[HSE] RbK4LiAs2 in R-3m: volume = 33.3 Å³/atom
[r2SCAN+D3(BJ)] trigonal TiReS₄ in P-3m1: volume = 18.5 Å³/atom
[HSE] tetragonal Ca₇Sb₃O₂ in I4/mmm: volume = 24.4 Å³/atom
[rMS-RPBEl] HfTiP in P-62m, -0.5% uniaxial strain along [11-20]: volume = 16.0 Å³/atom
[PET-OMAD-S (machine-learned potential)] orthorhombic ordered MgS₀.₂₅Se₀.₇₅ in Amm2, (001)-plane biaxial strain: +2.4%: volume = 25.4 Å³/atom
[PET-OMAD-S (machine-learned potential)] orthorhombic MoIr in Pnma, uniaxially strained by -3% along [001]: volume = 14.4 Å³/atom; vs expt.: unstrained MoIr (Pmma): volume 14.64 Å³/atom (diffraction)
[r²SCAN] SrRuFeO6 in P-31c, -4.5% biaxial strain in the (0001) plane: volume = 12.5 Å³/atom
[GGA-PBEsol] hexagonal SrPdCu₄ in P-6m2, (0001)-plane biaxial strain: -0.75%: volume = 15.6 Å³/atom
[r²SCAN] rhombohedral Sc₄RhAu₂Ga in R-3m: volume = 18.6 Å³/atom
[GGA-PBEsol] hexagonal GdZnGa in P6₃/mmc: volume = 19.8 Å³/atom
[r2SCAN+rVV10] tetragonal Ni₂Cu₂Al₃ in I4mm: volume = 12.0 Å³/atom
[GGA-PBEsol] Ti3C2N in Immm, at 3 GPa: volume = 9.6 Å³/atom
[PET-OMat-S (machine-learned potential)] tetragonal SrCu₂SiS₄ in P-42c, at 6 gigapascals: volume = 19.8 Å³/atom
[r²SCAN] tetragonal InSe in I4/mmm, (110)-plane biaxial strain: -2%: volume = 24.3 Å³/atom
[r²SCAN] orthorhombic LaPdZn in Pnma: volume = 21.5 Å³/atom
[LDA] monoclinic SnGe₁₂Pb₃ in Pm: volume = 25.2 Å³/atom
[r2SCAN+D3(BJ)] C16H12N8O2 in P-1: volume = 9.5 Å³/atom
[r²SCAN] cubic Cs₂AgRhCl₆ in Fm-3m: volume = 26.4 Å³/atom
[OFR2] rhombohedral Ta₂Nb₃Ti₂ in R-3m: volume = 17.4 Å³/atom
[rVV10] TaSn2S6 in C2/m: volume = 23.0 Å³/atom
[r²SCAN] tetragonal Nb₂Pd in P4/nmm: volume = 17.0 Å³/atom
[LAK] SnSi3O8 in Immm: volume = 9.0 Å³/atom
[r2SCAN+D3(BJ)-ATM] rhombohedral Hf₅C₄O in R-3m: volume = 12.3 Å³/atom
[r²SCAN] orthorhombic CrNi₃ in Pmmm, (001)-plane biaxial strain: +1.5%: volume = 11.3 Å³/atom
[HISS+SOC] B2 RuAl in Pm-3m, +0.8% biaxial strain in the (110) plane: volume = 13.1 Å³/atom; vs expt.: unstrained RuAl (Pm-3m): volume 13.39 Å³/atom (diffraction)
[PET-OMAD-S (machine-learned potential)] monoclinic Mg₂Cd₅STe₆ in Cm: volume = 32.4 Å³/atom
[LDA] Rb2MgH4 in I4/mmm: volume = 16.0 Å³/atom
[rVV10] monoclinic SbMnSe₅ in P2₁/m: volume = 25.7 Å³/atom
[r²SCAN] orthorhombic Sr₃Pd₃Ga₂Sn in Ima2: volume = 23.0 Å³/atom
[GGA-PBEsol] cubic CuVO₃ in Im-3, (111)-plane biaxial strain: +0.8%: volume = 9.4 Å³/atom
[WC] tetragonal Sr₂RuS₄ in I4/mmm, at 2 gigapascals: volume = 21.9 Å³/atom
[r²SCAN] orthorhombic ordered CdSe₀.₂₅Te₀.₂₅S₀.₅ in Amm2, (100)-plane biaxial strain: +0.8%: volume = 28.8 Å³/atom